Within rev-vdW-DF2, rhombohedral Bi₂Se₃ (+1.5% uniaxial strain along [1-100]) is found to have a cell volume per atom of 29.1 Å³/atom. In the lab, unstrained Bi2Se3 (R-3m) shows a volume of 28.38 Å³/atom (diffraction). Within PBEsol, tetragonal Ga₂TeSe₄ [I4/m, no. 87] (-1% uniaxial strain along [001]) is found to have a cell volume per atom of 25.0 Å³/atom. orthorhombic Si₂CN₄ [Aea2, no. 41] (-3% biaxial strain in the (010) plane) was studied in PET-OMat-S (machine-learned potential), where its cell volume per atom equals 12.9 Å³/atom. tetragonal HgI [I4/mmm, no. 139] (-1% biaxial strain in the (001) plane) was studied in r²SCAN+D3(BJ), where its cell volume per atom equals 35.3 Å³/atom. In the lab, unstrained HgI (I4/mmm) shows a volume of 34.92 Å³/atom (150 K, diffraction). Within r²SCAN+rVV10, rhombohedral Si₇C₅Ge₂ [R3m, no. 160] is found to have a cell volume per atom of 13.2 Å³/atom. Within PBEsol, orthorhombic MoPt [Pmma, no. 51] (+0.5% uniaxial strain along [100]) is found to have a cell volume per atom of 14.9 Å³/atom. cubic BaAlBr₆ [Fm3̄m, no. 225] was studied in LDA, where its cell volume per atom equals 42.3 Å³/atom. orthorhombic CuAlS₂ [Pmn2₁, no. 31] was studied in SG4, where its cell volume per atom equals 18.1 Å³/atom. As measured, CuAlS2 (I-42d) has a volume of 18.57 Å³/atom (diffraction).